Computed values

DFT-HSE06 gives rutile GeO2 (-2.25% (110) biaxial strain) a computed minimum direct band gap of 4.364 eV. Experimentally, unstrained GeO2 (rutile, P42/mnm) has an optical gap of 5.35 eV (direct-allowed transition). DD-r²SCANH gives ZnSnF6 [R-3] a computed minimum direct band gap of 9.667 eV. DFT (LDA) predicts that Ag2BInS4 [I-4] has a computed minimum direct band gap of 1.138 eV. HISS+SOC predicts that SrPbSO6 [P312] (on the lattice of CaPbSO6) has a computed minimum direct band gap of 4.624 eV. HISS predicts that BeCl3Rb [Cmc2_1] (uniaxially strained by +2.4% along [001]) has a computed minimum direct band gap of 7.454 eV. DFT-r2SCAN gives BeCN2 [I-42d] (under an applied pressure of 6 GPa) a computed minimum direct band gap of 4.827 eV. HSEsol gives Cd2Hg2Te5Zn [R3m] a computed minimum direct band gap of 0.695 eV and a mh* (harmonic average over directions) of 0.140 m₀. DFT-HSE06 predicts that PbSn5Te6 [C2/m] has a computed minimum direct band gap of 0.387 eV. revTPSS gives BiBrSe [P2_1/m] (at the lattice parameters of BiTeBr) a computed minimum direct band gap of 1.806 eV. Experiment gives BiBrSe (Pnma) a smallest direct gap of 1.54 eV (film, room-temperature photoluminescence peak). DFT (LDA) predicts that 8H-SZn has a computed minimum direct band gap of 2.077 eV. In the lab, it shows a band gap of 3.83 eV (8H). DFT-PBEsol gives BeSe3Zn2 [Imm2] a computed minimum direct band gap of 1.956 eV. rVV10 predicts that AsF5N2 [Immm] has a computed minimum direct band gap of 3.731 eV. HISS predicts that AlKO4Si [I-4] (+2.4% (110) biaxial strain) has a computed minimum direct band gap of 7.156 eV. DD-RSH-CAM predicts that Ba2ClO3Sc [P4/nmm] has a computed minimum direct band gap of 6.699 eV. DFT-HSE06 predicts that CdGeRb2S4 [I-4] (at the lattice parameters of K2CdGeS4) has a computed minimum direct band gap of 3.493 eV. DD-RSH-CAM predicts that HfSnO4 [Cmmm] has a computed minimum direct band gap of 5.548 eV. DFT-HSE06 predicts that MgAg2SiS4 [I-42m] (on the lattice of MgAg2GeS4) has a computed minimum direct band gap of 2.642 eV. DD-PBE0 gives BeCd2Hg2S5 [Imm2] a computed minimum direct band gap of 1.458 eV. DFT-HSE06 predicts that CuAlSnSe4 [I-4] (+2% biaxial strain in the (001) plane, other dimensions held) has a computed minimum direct band gap of 1.820 eV, an E(ε) − E(0) of 4.208 meV per atom and a mean in-plane stress (negative in compression) of 1.273 GPa. r²SCAN+rVV10 predicts that corundum-type In2S3 has a computed minimum direct band gap of 1.315 eV. Measurements on In2S3 (β, I41/amd) find a smallest direct gap of 2.03 eV (300 K, optical). vdW-DF3-opt2 predicts that KLi4Nb2S8Tl [Pm] has a computed minimum direct band gap of 2.324 eV. DFT-r2SCAN gives As4GaIn4P [R3m] a computed minimum direct band gap of 0.173 eV. DFT-HSE06 gives AlB3N4 [P-43m] a computed minimum direct band gap of 5.039 eV. DFT-PBEsol gives Bi2O8Sr3 [R-3m] (at the lattice parameters of Sr3V2O8) a computed minimum direct band gap of 1.244 eV. N12-SX predicts that HgSe2Zn [P-4m2] (under an applied pressure of 6 GPa) has a computed minimum direct band gap of 1.098 eV. DFT (LDA) predicts that Al2NP [Pmc2_1] (-3% equibiaxial strain in (010), other strain components zero) has a computed minimum direct band gap of 0.579 eV. DFT-HSE06 predicts that BaCa2Br6 [P-31m] has a computed minimum direct band gap of 5.904 eV. DFT-r2SCAN predicts that Po2SSeZn4 [I-4] has a computed minimum direct band gap of 0.898 eV. WC predicts that CaS3 [Aea2] has a computed minimum direct band gap of 0.793 eV. DFT-HSE06 predicts that scheelite O4SrW (uniaxially strained by +1.5% along [110]) has a computed minimum direct band gap of 6.037 eV. DFT-PBEsol gives PbCdSe2 [Pmc21] a computed minimum direct band gap of 1.704 eV. DSH gives O4SnSr2 [P2_1/m] (under an applied pressure of 4 GPa) a computed minimum direct band gap of 6.013 eV. As measured, O4SnSr2 (Cmce) at ambient pressure has an optical gap of 4.6 eV (roughly, at an unstated temperature, by optical absorption).